crystal	space group	system	theory	remark	highest phonon wavenumber at q = 0 (without LO–TO splitting) [cm-1]	measured
MoTiN2	P4/mmm	-	DFT (PBEsol)	without LO-TO splitting	524	-
PbCdSe2	#156	-	PET-OMAD-S (machine-learned potential)	without LO-TO splitting	177	-
NbP	#109	-	AM05	without LO-TO splitting	391	highest zone-centre phonon = 391 cm⁻¹ (single crystal, Raman at room temperature)
rock-salt LiCl	Fm-3m	-	r2SCAN meta-GGA	without LO-TO splitting	193	LiCl (Fm-3m): highest zone-centre phonon = 201 cm⁻¹ (film, far-infrared transmission)
A-La2O3	-	+3% biaxial strain in the (0001) plane, other dimensions held	DFT (PBEsol)	without LO-TO splitting	421	unstrained La2O3 (P-3m1): highest zone-centre phonon = 408 cm⁻¹ (single crystal, Raman spectroscopy)
alpha-Sr3P2O8	R-3m	+0.8% biaxial strain in the (0001) plane	DFT-LDA	without LO-TO splitting	1053	unstrained Sr3P2O8 (R-3m): highest zone-centre phonon = 1071 cm⁻¹ (powder, Raman)
MnTiAsBi	#156	-	MACE-MPA-0 (machine-learned potential)	without LO-TO splitting	212	-
Ge7Si3	#44	-	GFN1-xTB (tight binding)	without LO-TO splitting	323	-
MgZnO2	#156	-3% uniaxial strain along [0001]	rigid-ion Morse (force field)	without LO-TO splitting	635	-
PbSn2C3	#156	-	DFT (PBE)	without LO-TO splitting	601	-
Au2Cu2In	#156	-	PET-OMat-S (machine-learned potential)	without LO-TO splitting	221	-
Cu2InAlO4	#12	+1% biaxial strain in the (001) plane, other dimensions held	DFT (PBEsol)	without LO-TO splitting	680	-
α-MoB2	P6/mmm	-	PET-OMAD-S (machine-learned potential)	without LO-TO splitting	851	-
CsLiH4SO5	#8	+1.5% biaxial strain in the (001) plane	DFT (PBE)	without LO-TO splitting	3287	-
Ga3AsSb2	#44	-	DFT (PBE)	without LO-TO splitting	240	-
Mg2BiTaN4	#119	-	PET-OMat-S (machine-learned potential)	without LO-TO splitting	498	-
WSSe	-	free-standing 2D crystal, +0.8% biaxial strain in its plane	CHGNet 0.3.0 (machine-learned potential)	without LO-TO splitting	367	-
wurtzite AlN	#186	-	DFT (PBEsol)	without LO-TO splitting	704	AlN (F-43m): highest zone-centre phonon = 646 cm⁻¹ (film, infrared spectroscopic ellipsometry)
CdZnS2	#156	-	BLYP	without LO-TO splitting	312	-
AgLuS2	#166	-	revTPSS	without LO-TO splitting	300	-
GeBiSbSe4	-	free-standing 2D crystal	SevenNet-0 (machine-learned potential)	without LO-TO splitting	191	-
ScTiTaO6	#102	-	DFT (PBE)	without LO-TO splitting	805	-
AgAlTe2	#160	-	MACE-MPA-0 (machine-learned potential)	without LO-TO splitting	306	-
SnPtS4	#10	+0.5% biaxial strain in the (100) plane	PBE+D3(BJ)	without LO-TO splitting	330	-